{"formula": "Tm-Ni-In compound TmNi₄In", "sg": "F4̄3m, no. 216", "xc": "DFT (r2SCAN)", "volume [Å³/atom]": 13.9, "lab value": "volume 14.25 Å³/atom (diffraction)"}
{"formula": "Li-Sr-Pd compound LiSrPd", "sg": "P6₃/mmc, no. 194", "xc": "DFT (r2SCAN)", "density [g/cm³]": 4.62, "energy above competing phases [meV/atom]": 43, "cohesive energy [eV/atom]": 2.87, "states at Fermi level [per eV per atom]": 0.48}